Crystal; Symmetry; Case; Theory; Remark; Volume [Å3/atom]; experimental value
cubic perovskite CaHfO3; Pm-3m; -; PET-OMat-S (machine-learned potential); -; 13.8; -
AlInO3; R3c, No. 161; (0001)-plane biaxial strain: -2%; DFT (PBE); -; 10.3; -
Br6PbPt; R-3m, No. 166; -; SevenNet-l3i5 (machine-learned potential); doubtful: it relaxed to a cell whose proportions differ from the given one's by over 8%; 36.4; -
NaEuTl2; P4/mmm; -; SevenNet-l3i5 (machine-learned potential); -; 29.9; -
Ga2AlBN4; Cm; -; PET-MAD-S 1.6 (machine-learned potential); -; 9.7; -
B3 silver bromide; -; (001)-plane biaxial strain: +0.5%; DFT (PBE); -; 31.4; unstrained AgBr (Fm-3m): volume = 24.04 Å³/atom (diffraction)
Al4CoNi2Rh; Pmmm, No. 47; -; DFT (PBEsol); -; 12.1; -
4H-BaRuO3; P63/mmc; -; CHGNet 0.3.0 (machine-learned potential); -; 14.1; BaRuO3 (R-3m): volume = 13.78 Å³/atom (diffraction)
AlAs2In2Sb; Imm2, No. 44; uniaxial [001] strain of -1.2%; PET-OMAD-S (machine-learned potential); -; 28.3; -
H2InKO2; Amm2, No. 38; -; SevenNet-l3i5 (machine-learned potential); -; 14.9; -
AsBrMg2; R3m, No. 160; -; PBE+D3(BJ); -; 27.9; -
N5Sc3Y2; C2/m, No. 12; uniaxial [100] strain of -1.5%; DFT (PBEsol); -; 12.3; -
GeSn5N8; Pm; -; PET-MAD-S 1.6 (machine-learned potential); -; 15.9; -
O6Sr2TiZr; P4/mmm, No. 123; -; SevenNet-0 (machine-learned potential); -; 13.6; -
PdPt3S3Te; Pm; -; r2SCAN meta-GGA; -; 20.6; -
AlBiFe2O6; R3; -1.5% uniaxial strain along [0001]; DFT (PBEsol); -; 10.7; -